At the DFT-PBE level, half-Heusler ZrCoBi (-1.5% [001] uniaxial strain) (remark: without LO-TO splitting) shows a highest Γ-point phonon frequency of 219 cm^-1.
When CdTe (F-43m) is measured, the highest zone-centre phonon is 141 cm⁻¹ (Raman scattering). At the DFT-PBEsol level, hexagonal CdTe (remark: without LO-TO splitting) shows a highest Γ-point phonon frequency of 145 cm^-1.
According to DFT-PBE, ordered Ge₀.₆₂₅Si₀.₃₇₅ (P3m1) (P = 4 GPa) (remark: without LO-TO splitting) has a highest Γ-point phonon frequency of 484 cm^-1.
At the DFT-PBEsol level, L10 FePd (P4/mmm) (remark: without LO-TO splitting) shows a highest Γ-point phonon frequency of 250 cm^-1.
According to PET-OMat-S (machine-learned potential), Li₂IrOsO₆ (R3) (remark: without LO-TO splitting) has a highest Γ-point phonon frequency of 686 cm^-1.
According to SevenNet-l3i5 (machine-learned potential), BaAl₂TiO₆ (R32) (remark: without LO-TO splitting) has a highest Γ-point phonon frequency of 780 cm^-1.
In the lab, Si0.5Ge0.5 (diamond-type random alloy, Fd-3m) shows a highest zone-centre phonon of 490 cm⁻¹ (film, 300 K, Raman scattering). According to PET-OMat-S (machine-learned potential), ordered Si₀.₅Ge₀.₅ (P3m1) (remark: without LO-TO splitting) has a highest Γ-point phonon frequency of 468 cm^-1.
According to DFT-r2SCAN, In₂GaAlP₄ (Cm) ((001) in-plane biaxial strain of -2%) (remark: without LO-TO splitting) has a highest Γ-point phonon frequency of 446 cm^-1.
At the MACE-MPA-0 (machine-learned potential) level, Sr2BiNbO6 (P4/mmm) (remark: without LO-TO splitting) shows a highest Γ-point phonon frequency of 681 cm^-1.
According to GFN1-xTB (tight binding), SnGeBi₄Se₈ (C2/m) (remark: without LO-TO splitting) has a highest Γ-point phonon frequency of 221 cm^-1.
At the PET-OMat-S+D3(BJ) (machine-learned potential) level, RbOH (Cmcm) (remark: without LO-TO splitting) shows a highest Γ-point phonon frequency of 3724 cm^-1.
At the PET-MAD-S 1.6 (machine-learned potential) level, HfTa₂VSi₄ (Pmm2) (remark: doubtful: it relaxed to a cell whose proportions differ from the given one's by over 8%; without LO-TO splitting) shows a highest Γ-point phonon frequency of 416 cm^-1.